DFT results

DFT (LDA) gives rock-salt ZrN (space group Fm-3m) an electronic DOS in a window of about ±0.2 eV centered on the Fermi energy of 0.320 states/eV per atom, an average band velocity magnitude at E_F of 10.51 10⁵ m/s, a G_H of 171.0 GPa, a Young's modulus E in the Hill approximation of 427.5 GPa, a second-order elastic constant C11 of 626.9 GPa and a second-order elastic constant C12 of 114.3 GPa. Experiment gives it a shear modulus of 160 GPa, a Young's modulus of 510 GPa (fcc), a C11 of 471 GPa (295 K, neutron scattering) and a C12 of 88 GPa (rock salt).